When Li3SbSe2S2 (Fmm2) is calculated with TPSSh, the mixing energy relative to Li3SbS4 and Li3SbSe4 in the I-42m structure is 1.870 meV per atom.

We ran r²SCAN on CaPt3Al2 (P6/mmm) and found that its heat of formation is -1.12 eV/atom.

In the lab, Ba2CdWO6 (Fm-3m) shows a highest zone-centre phonon of 845 cm⁻¹ (powder, Raman). We ran GGA-PBEsol on double perovskite Ba2CdWO6 (Fm-3m) (remark: without LO-TO splitting) and found that its ω_max(Γ) is 839 cm^-1.

We ran WC on LiCo2Ge (Fm-3m) and found that its computed energy gap is 0.00 eV.

We ran PBEsol+DMFT on MnCo3 (R-3m) (cell parameters taken from RuCo3) and found that its largest lasting magnetic moment of any d shell in the paramagnetic regime is 3.060 μ_B and its maximum instantaneous local moment of a d shell is 3.366 μ_B.

We ran HSE on TaZn2Sb (I-4m2) (remark: doubtful: it includes the strain energy of another functional's geometry) and found that its heat of formation is -0.02 eV/atom.

When Zr3Co2In3 (P-62m) is calculated with GGA-PBEsol, the average volume per atom is 18.3 A^3/atom.

When ScZnCoGa (F-43m) is calculated with r²SCAN (remark: without LO-TO splitting), the ω_max(Γ) is 278 cm^-1.

We ran r²SCAN on Ga2S2Se (Imm2) and found that its lattice parameter along the a axis is 3.703 Å, its b-axis lattice constant is 11.45 Å, its cell length c is 5.407 Å, its crystallographic density Dx is 4.092 g/cm^3 and its nearest-neighbor distance averaged over all atoms is 2.326 Å.

We ran GGA-PBEsol on CaAg5 (P6/mmm) and found that its bulk resistivity at room temperature is 6.0 μΩ cm.

We ran DFT-LDA on half-Heusler HfPtGe (F-43m) (+1.2% uniaxial strain along [001]) and found that its softest optical mode frequency at q = 0 (negative if unstable) is 172.0 cm^-1.

When YScGaN3 (P3m1) (uniaxial strain ∥ [1-100]: +1.5%, transverse dimensions constant) is calculated with HSE, the computed Eg^dir is 2.912 eV.